DFT results

At the HSE06 hybrid DFT level, a (110) surface slab of ScPt (about 14 Å thick, with Pd for the outermost Pt) shows a calculated bandgap of 0.0 eV.
At the PBEsol+D3 level, the (110) surface of orthorhombic LiSb₃O₄Cl₂ in Amm2, no. 38 (5.6 Å film) (remark: doubtful: the cell's symmetry or starting geometry may have kept it from a lower structure) shows a calculated bandgap of 2.1 eV.
At the HSE06 hybrid DFT level, CaHgGe in P4/nmm shows a calculated bandgap of 0.0 eV.
At the HSE06 hybrid DFT level, monoclinic NaCuHgGeS₄ in C2, no. 5 shows a calculated bandgap of 1.6 eV.
At the HSE06 hybrid DFT level, the (010) surface of GaAl2As2Sb in Imm2 (12.4 Å film) shows a calculated bandgap of 1.2 eV.
According to HSE06 hybrid DFT, the (101̄0) surface of hexagonal La₆In₂Sb in P6̄2m, no. 189 (15.1 Å film) has a calculated bandgap of 0.0 eV.
According to HSE06 hybrid DFT, tetragonal Ca₂LaCu in P4mm, no. 99 has a calculated bandgap of 0.0 eV.
According to GAM, the (112̄0) surface of hexagonal TaRuGe in P6̄m2, no. 187 (6.4 Å film) has a calculated bandgap of 0.0 eV.
According to HSE06 hybrid DFT, the (100) surface of tetragonal Ti₂RuB₂ in P4/mbm, no. 127 (5.8 Å film) has a calculated bandgap of 0.0 eV.
At the HSE06 hybrid DFT level, the (112̄0) surface of rhombohedral ordered Cd₀.₈Zn₀.₂S₀.₈Se₀.₂ in R3m, no. 160 (4.1 Å film) shows a calculated bandgap of 3.1 eV.
According to HISS, the (001) surface of monoclinic SrAg₂Te₂ in C2/c, no. 15 (6.8 Å film) has a calculated bandgap of 2.0 eV.
In the lab, LaScO3 (Pnma) shows a band gap of 6.0 eV (onset of optical conductivity). According to rSCAN, LaScO3 in P-6m2 has a calculated bandgap of 1.9 eV.